DFT results

- body-centered tetragonal lithium boron nitride: HSE06 calculated electronic band gap 4.51 eV
- GaAlSe3 in #9: HSE06 calculated electronic band gap 2.51 eV
- miassite (Rh17S15): r2SCAN calculated electronic band gap 0.00 eV; vs experimental value: band gap = 0 eV (a metal, no gap)
- BaCoF5 in #12: HSE06 calculated electronic band gap 4.06 eV
- AgAuSn2Te4 in P2/m: HSE06 calculated electronic band gap 0.00 eV
- LiFeMo2O8 in #2: HSE06 calculated electronic band gap 3.79 eV
- Bi2MgHfO6 in #146: HSE06 calculated electronic band gap 4.27 eV
- Ca3SbP in Pmma: HSE06 calculated electronic band gap 0.11 eV
- PaCl4F in I4/m: HSE06 calculated electronic band gap 3.98 eV
- PtCu4Si in #12: HSE06 calculated electronic band gap 0.00 eV
- Sr3Al2SnGe in Imm2: r2SCAN calculated electronic band gap 0.00 eV
- iridium(III) sulfide in #60: HSE06 calculated electronic band gap 1.78 eV